First-principles data

formula	symmetry	system	method	remark	result	observed
PtNiTe2	R3m	(11-20) surface, 3.9 Å film	PBEsol	-	mean distance to the closest neighbouring atom 2.486 Å; film thickness (nucleus to nucleus) 3.482 Å; shortest nearest-neighbor distance 2.434 Å	-
SnGeSe2	Pmc21	sheet, 3 layers	PBE	doubtful	EA 4.26 eV	-
SnPbSSe	R3m, #160	(11-20) facet, d_slab = 10.5 Å	rVV10	-	valence band maximum below the vacuum level 4.44 eV	-
GeSi2O6	C2, #5	N_O (site 1 of 3), N doping level: 16.7%	PBEsol	-	calculated maximum bandgap in the neighbourhood of the Fermi energy 2.915 eV; calculated electronic gap between occupied and empty levels 0.601 eV	-
CaMg2Bi2	P-3m1	(0001) surface, 7.6 Å film	PBEsol	-	mean distance to the closest neighbouring atom 2.915 Å; film thickness (nucleus to nucleus) 5.119 Å; shortest nearest-neighbor distance 2.809 Å	-
CsHF2	I4/mcm	-	LDA	-	static dielectric constant ε_0 6.0	-
Mo2SeS2Te	-	ultrathin sheet	PBE0@PBE	-	calculated bandgap energy 2.62 eV	-
WSSe	Pm	sheet, 2 layers	PBE+D3(BJ)	doubtful	valence band maximum below the vacuum level 4.97 eV	-
Co3Ge2Se2	R-3m, #166	-	PET-OMat-S (machine-learned potential)	-	heat of formation -0.10 eV/atom	-
Hf2CN	P-3m1, #164	(10-10) facet, d_slab = 10.9 Å	LDA	-	surface energy 2.97 J/m2	-
NiSe	-	(11-20) film, about 10 Å thick, with Te for the outermost Se	HSE06	doubtful: this k-mesh is coarse for a metal	work function φ 4.83 eV	-
NiAgAl3	P3m1	-	MACE-MPA-0 (machine-learned potential)	-	cell volume per atom 15.7 Å3/atom	-
SnMg4SiGe2O12	P1, #1	-	PBEsol	-	theoretical density 4.374 g cm⁻³; mean distance to the closest neighbouring atom 1.810 Å; cell parameter a 6.013 Å; unit-cell edge length b 6.491 Å; unit-cell parameter c 6.679 Å; mean separation ⟨d⟩ between tin and its 6 closest neighbors 2.110 Å	-
tantalum disilicide	-	(0001) surface slab, thickness ≈ 9 Å, As substituted for the outermost Si	LDA	-	work function φ 4.57 eV	-
Si5GeN8	Pm, #6	-	PBEsol	-	heat of formation -1.03 eV/atom	-
Cd2SSe	P3m1, #156	neutral V_Cd (next to 3 S and 1 Se), 32-atom supercell, referenced to the pure elements	PBEsol	-	formation energy 3.70 eV	-
Ta2YLaO8	C2, #5	neutral V_Ta (site 1 of 2), calculated in a cell of 24 atoms	PBEsol	-	calculated maximum bandgap in the neighbourhood of the Fermi energy 3.123 eV; calculated electronic gap between occupied and empty levels 0.000 eV	-
CrMo3N4	P-3m1, #164	-	SevenNet-l3i5 (machine-learned potential)	-	elastic constant C44 14.46 GPa; ν_VRH 0.425; polycrystalline longitudinal sound velocity 7.128 km s⁻¹; S-wave velocity of the polycrystalline material 2.579 km s⁻¹; Θ_D (elastic) 405.9 K	-
SnGe3Hf2N8	Pm	-	PET-MAD-S 1.6 (machine-learned potential)	-	cell volume per atom 14.5 Å3/atom	-
Al2SeS	R3m, #160	neutral V_Al (next to 1 Al and 3 Se), calculated in a cell of 28 atoms	LDA	-	calculated maximum bandgap in the neighbourhood of the Fermi energy 1.567 eV; calculated electronic gap between occupied and empty levels 0.000 eV	-
Ga3AsN2	I-4m2, #119	-	PBE	-	D(E) averaged from about 0.4 eV below to about 0.4 eV above E_F 0.084 states/eV per atom	-
H2Al2SO3	-	sheet	PBEsol	-	average in-plane Young's modulus of the sheet 162.1 N/m	-
Al2NP	R3m	(11-20) surface, 6.9 Å film	r²SCAN	-	EA 3.67 eV	-
MoWS3Se	P3m1, #156	Fe_Mo, substitution level 1/4	r²SCAN	doubtful: it includes the strain energy of another functional's geometry	energy of substitution 2.90 eV	-
Ti5HfN6	P2/m, #10	-	PET-OMat-S (machine-learned potential)	-	bulk modulus K 263 GPa	-
B2NP	R3m	(11-20) surface, 5.8 Å film	optB88-vdW	-	valence band maximum below the vacuum level 5.59 eV	-
Zn2MgO3	P1, #1	-	PBE	-	calculated maximum bandgap in the neighbourhood of the Fermi energy 1.388 eV; calculated electronic gap between occupied and empty levels 1.388 eV	Zn2MgO3 (alloy, P63mc): band gap = 3.99 eV (film, optical transmission)
FeB-type hafnium monosilicide	-	(100) facet, d_slab = 6.8 Å	r²SCAN	-	work function φ 2.77 eV	-
Si3Ge2Sn	P3m1	-	HSE06@PBE	-	calculated E_g (direct) 0.803 eV	-
Al6NbTi	C2/m, #12	(010) facet, d_slab = 3.8 Å	r²SCAN	-	work function φ 4.26 eV	-
Cd3SSe2	I-4m2	(100) surface, 4.3 Å film	r²SCAN	-	surface energy 0.33 J/m2	-
GaInSb2	P3m1, #156	(11-20) facet, d_slab = 6.7 Å	RPBE	doubtful: it includes the strain energy of another functional's geometry	surface energy 0.22 J/m2	-